[r²SCAN+DMFT on the frontier bands at 600 K, paramagnetic] Ruddlesden–Popper Sr3V2O7 (space group I4/mmm), bands: r2scan, kelvin: 600: long-lived local moment along one axis from paramagnetic DMFT on the frontier bands = 1 μ_B
[r²SCAN+rVV10] GaSe2 (space group P-1): K0 = 23 GPa
[PBEsol+DMFT at 600 K] Ba3FeO5 (space group Pnma): magnetic-ion contribution to the states at the poorer edge of that gap = 41 %
[HSE06] CsVO3 (space group Pbcm): mean atomic volume = 22.1 Å^3/atom [lab value: volume = 19.11 Å³/atom (diffraction)]
[the RPA on the volume (on r²SCAN's orbitals)] KSbO3 (potassium metaantimonate) (space group R-3): RPA atomic volume = 15.23 Å^3/atom [lab value: volume = 15.11 Å³/atom (diffraction)]
[PBEsol+DMFT at 600 K with a fixed double counting] GaCr3S6 (space group I41/amd), double counting: fixed, bands: pbesol, kelvin: 600: magnetic-ion contribution to the states at the poorer edge of the DMFT gap (0 if there is no gap or a wide band sets it) = 55 %
[r2SCAN] Cu3Au-type MnZn3(110) surface: E_surf = 1.29 J/m²
[r2SCAN] TcNi (space group P4/mmm): crystal density = 10.54 g/cm^3, energy above the convex hull of competing phases = 127 meV/atom, cohesive energy = 5.41 eV atom⁻¹, DOS at EF = 0.94 per eV per atom
[HSE06] wolframite-type manganese molybdate (space group P2/c): computed smallest direct gap = 2.36 eV
[derived from r²SCAN and from AFQMC on cohesion (with the RPA's size correction)] antifluorite beryllium carbide: cohesive energy per unit volume (AFQMC) = 0.7705 eV/Å³
[r2SCAN] TlNbSe2(0001) surface (space group P-6m2): E_surf = 0.19 J/m²
[PBEsol] Rh4Zn3As (space group P4/mmm): ΔHf = -0.44 eV atom⁻¹